{"compound": "Cs₃OsS₄", "space_group": "I4/mmm", "method": "PBEsol", "formation energy [eV/atom]": -0.56}
{"compound": "MoSSe₉Ta₄", "space_group": "R3m", "method": "N12", "density of states within about 0.4 eV of the Fermi level [states/eV per atom]": 0.530}
{"compound": "Ag₅F₄I", "space_group": "I4/m", "system": "cell parameters taken from Ag₅F₄Br", "method": "PBEsol", "reflectance at 589 nm [%]": 29.94, "refractive index at 589 nm": 3.268, "extinction coefficient at 589 nm": 0.664, "refractive index at 193 nm": 1.602, "extinction coefficient at 193 nm": 0.996}
{"compound": "Na₅NpO₆", "space_group": "C2/m", "system": "(100) plane strained biaxially by +2.25%", "measured": "unstrained Na5NpO6 (C2/m): volume 13.07 Å³/atom (298 K, diffraction)", "method": "r2SCAN+D3(BJ)+SOC", "volume [Å³/atom]": 12.9}
{"compound": "LiTaIrAl", "space_group": "F-43m", "method": "PBEsol", "lowest optical phonon at the zone centre (negative if imaginary) [cm⁻¹]": 171.9, "mean electronic relative permittivity": 20.91, "long-wavelength refractive index (mean over directions)": 4.573, "birefringence (extraordinary less ordinary index)": 0.000}
{"compound": "Sc2TaC2", "space_group": "C2/c", "system": "-3% biaxial strain in the (001) plane, other dimensions held", "method": "r2SCAN+SOC", "density of states within about 0.2 eV of the Fermi level [states/eV per atom]": 0.328, "energy relative to the unstrained cell [meV/atom]": 32.16, "mean in-plane stress, positive in tension [GPa]": -12.68}
{"compound": "Al₂As₂ORb₂", "space_group": "C2/m", "method": "MACE-MPA-0 (machine-learned potential)", "formation energy [eV/atom]": -1.11}
{"compound": "Li₄S₄Zr", "space_group": "I4̄2m", "method": "PBE0-1/3", "onset of strong absorption (10 per μm) [eV]": 5.802, "reflectance at 589 nm [%]": 10.52, "refractive index at 589 nm": 1.960, "extinction coefficient at 589 nm": 0.000, "refractive index at 193 nm": 2.317, "extinction coefficient at 193 nm": 1.197}
{"compound": "Cd3Hg2Zn3S8", "space_group": "P3m1", "method": "PET-MAD-S 1.6+D3(BJ) (machine-learned potential)", "formation energy [eV/atom]": -0.75}
{"compound": "Cu₄Ir₃Ta₃", "space_group": "P3m1", "method": "PBEsol", "density of states within about 0.2 eV of the Fermi level [states/eV per atom]": 0.896}
{"compound": "Al₆AsGa₂N₄Sb₃", "space_group": "Cm", "system": "+4.5% axial strain along [010] at fixed cross-section", "method": "r²SCAN", "remark": "doubtful", "energy relative to the unstrained cell [meV/atom]": 11.04}
{"compound": "AlAu₂Cu₅", "space_group": "I4/mmm", "system": "cell parameters taken from Cu₅Zn₂Al", "method": "MACE-MPA-0 (machine-learned potential)", "elastic constant C44 [GPa]": 84.86, "Poisson's ratio (Hill average)": 0.367, "longitudinal speed of sound in a polycrystal [km/s]": 4.825, "transverse speed of sound in a polycrystal [km/s]": 2.209, "elastic Debye temperature [K]": 317.4}